Compound, Space group, System, experiment, Functional, Remark, Calculated band gap [eV]
Na2ZnVO4, "P-6m2, No. 187", -, -, PW91, -, 0.00
SrCaSn2O6, "Fm-3m, No. 225", -, -, HSE06, -, 3.34
BaPbTeSe, "R3m, No. 160", -, -, PBE, -, 1.58
ordered CdS0.75Te0.25, "P3m1, No. 156", "-3.6% (0001) biaxial strain, out-of-plane dimension fixed", -, PBEsol0, -, 0.99
SnZrGe2Si2N8, Pm, -1.5% biaxial strain in the (010) plane, -, r2SCANh, -, 3.06
ordered Sn0.125Ge0.125Si0.75, "P-42m, No. 111", at 1.5 gigapascals, -, PBE0, -, 1.40
ordered Ni2In1.5Al1.5, "P2/m, No. 10", "+2.4% strain along [100], no Poisson relaxation", -, PBE, -, 0.00
In3AlO6, Cm, at 4 GPa, -, HSE06@PBE, -, 3.12
Ga3AlO6, Cm, -, "Al0.5Ga1.5O3 (alloy, monoclinic beta, C2/m): band gap 5.15 eV (film, XPS energy loss onset)", HSE06, -, 4.63
Na2PdC2, P-3m1, -, "smallest direct gap 2.09 eV (powder, diffuse reflectance)", HSE06@PBE, -, 1.63
Ca2TiVO6, P4/mmm, at 1.5 GPa, -, HSE06, -, 0.00
AgInSe2, R-3m, "+2.4% uniaxial strain along [1-100], other dimensions held", unstrained AgInSe2 (I-42d): band gap 1.18 eV, LDA, -, 0.00
Li2HfWO6, "C2, No. 5", -, -, PBE, -, 3.45
LiFeP2O7, "P2_1, No. 4", ferromagnetic configuration, "LiFeP2O7 (P21): optical gap 2.58 eV (single crystal, absorption edge in optical transmission)", PBE, doubtful, 1.03
Al3As2Sb, P3m1, +1% biaxial strain in the (0001) plane, -, WC, -, 0.31
MgB2ZrO6, "R-3, No. 148", (0001)-plane biaxial strain: -1.5%, -, HSE06@PBE, -, 6.52
InGa3AlPAs4, "Cm, No. 8", -, -, PBEsol, -, 0.49
ZrTiBi2Br2, -, two-dimensional crystal, -, PBEsol, -, 0.00
CuPt-ordered InGaAs2, R3m, "-1.5% biaxial strain in the (0001) plane, other dimensions held", "Ga0.5In0.5As (alloy): band gap 0.8 eV (polycrystal, 100 K, direct, n = 5e16 to 2.5e18 cm-3, photoconductivity)", LDA, -, 0.00
Y2GaP3, "P-6m2, No. 187", -, -, PBEsol, -, 0.00
ordered Mg0.5Zn0.5O, "Cmmm, No. 65", -, Mg0.5Zn0.5O (alloy): band gap 4.5 eV (film), HSE06, -, 3.76
LiNbO3-type MnSnO3, -, (0001)-plane biaxial strain: -2%, -, PBEsol, -, 0.00
ScInGa2O6, R3, "+1.5% biaxial strain in the (0001) plane, other dimensions held", -, HSEsol, -, 4.17
Si5C7, "Amm2, No. 38", at 1 gigapascals, -, SCAN, -, 0.00